{"formula": "Ti4MnCo", "sg": "Cmmm", "xc": "HISS+SOC", "volume [Å3/atom]": 14.1}
{"formula": "CaAg2GeS4", "sg": "I-42m", "case": "-0.5% uniaxial strain along [001]", "xc": "r2SCAN meta-GGA", "volume [Å3/atom]": 21.6}
{"formula": "Sn4B2TeSe", "sg": "P-6m2", "xc": "HSE12", "volume [Å3/atom]": 20.3}
{"formula": "SnPt3S3Se5", "sg": "Pm", "case": "-1% biaxial strain in the (001) plane", "xc": "r²SCAN+D3(BJ)", "volume [Å3/atom]": 21.6}
{"formula": "AgBi2F8", "sg": "C2/m", "case": "at 5 GPa", "xc": "PET-MAD-S 1.6 (machine-learned potential)", "volume [Å3/atom]": 12.4}
{"formula": "Sc2Co2Al", "sg": "Immm", "xc": "vdW-DF-cx", "volume [Å3/atom]": 15.4}
{"formula": "Pd12InSn2", "sg": "I4/m", "xc": "r2SCAN meta-GGA", "volume [Å3/atom]": 15.8}
{"formula": "Na2AuBi", "sg": "Cmcm", "xc": "PET-OMat-S (machine-learned potential)", "volume [Å3/atom]": 27.6}
{"formula": "Pt10SnPb", "sg": "Pmmm", "xc": "HISS", "volume [Å3/atom]": 15.9}
{"formula": "NpB2Ge", "sg": "R-3m", "xc": "DFT (PBEsol)", "volume [Å3/atom]": 15.3}
{"formula": "CaScAl6", "sg": "P4/mmm", "case": "+1.5% biaxial strain in the (001) plane", "xc": "r2SCAN meta-GGA", "volume [Å3/atom]": 18.7}
{"formula": "D0a NbNi3", "case": "-1% uniaxial strain along [100]", "xc": "r²SCAN+rVV10", "volume [Å3/atom]": 11.9, "lab value": "unstrained NbNi3 (Pmmn): volume 12.44 Å³/atom (diffraction)"}
{"formula": "HfCuGa", "sg": "P-62m", "xc": "AM05", "volume [Å3/atom]": 15.5}
{"formula": "InGaPAs", "sg": "Cm", "case": "+1% uniaxial strain along [001]", "xc": "MACE-MPA-0 (machine-learned potential)", "volume [Å3/atom]": 25.3}
{"formula": "GaAlTe2", "sg": "P-6m2", "xc": "r²SCAN+D3(BJ)", "volume [Å3/atom]": 30.8}
{"formula": "WCo3Si5", "sg": "I-4m2", "xc": "AM05", "volume [Å3/atom]": 13.1}
{"formula": "Fr4NaAg3S4", "sg": "C2/m", "case": "at 2 GPa", "xc": "PET-MAD-S 1.6 (machine-learned potential)", "volume [Å3/atom]": 32.1}
{"formula": "beta-USi2", "sg": "P6/mmm", "case": "+1% biaxial strain in the (10-10) plane", "xc": "HSE06 hybrid DFT", "volume [Å3/atom]": 18.4, "lab value": "unstrained USi2 (P6/mmm): volume 20.08 Å³/atom (diffraction)"}
{"formula": "Ba6Zn5O15", "sg": "R32", "xc": "r2SCAN meta-GGA", "volume [Å3/atom]": 14.8}
{"formula": "Hg3BeTe4", "sg": "R3m", "xc": "HSE06 hybrid DFT", "volume [Å3/atom]": 32.0}
{"formula": "Cd2SeTe", "sg": "P3m1", "xc": "HSE06 hybrid DFT", "volume [Å3/atom]": 32.1}
{"formula": "KRhF6", "sg": "R-3", "case": "+1% biaxial strain in the (10-10) plane", "xc": "PET-OMat-S (machine-learned potential)", "volume [Å3/atom]": 16.1}
{"formula": "CrV3P4", "sg": "Pm", "xc": "DFT (PBEsol)", "volume [Å3/atom]": 12.6}
{"formula": "calcite-type FeBO3", "xc": "DFT (PBEsol)", "volume [Å3/atom]": 8.8, "lab value": "volume 8.95 Å³/atom (diffraction)"}
{"formula": "HfSe3", "sg": "P2_1/m", "xc": "r²SCAN+D3(BJ)", "volume [Å3/atom]": 23.4}
{"formula": "L10 FePd", "case": "spins parallel", "xc": "DFT (PBEsol)", "volume [Å3/atom]": 13.2}
{"formula": "CaCo5", "sg": "P6/mmm", "xc": "DFT (PBEsol)", "volume [Å3/atom]": 13.3}
{"formula": "CS2", "sg": "Cmce", "xc": "optB88-vdW", "volume [Å3/atom]": 25.1}
{"formula": "LiHf3O6", "sg": "Cm", "xc": "DFT (PBEsol)", "volume [Å3/atom]": 12.0}
{"formula": "PbCO3", "sg": "Pmmn", "xc": "rev-vdW-DF2", "volume [Å3/atom]": 12.4, "lab value": "PbCO3 (Pnma): volume 13.54 Å³/atom (diffraction)"}
{"formula": "TiRh5", "sg": "Cmmm", "xc": "DFT (PBEsol)", "volume [Å3/atom]": 13.7}
{"formula": "TiMoTaC3", "sg": "P3m1", "case": "at 4 GPa", "xc": "r2SCAN meta-GGA", "volume [Å3/atom]": 10.4}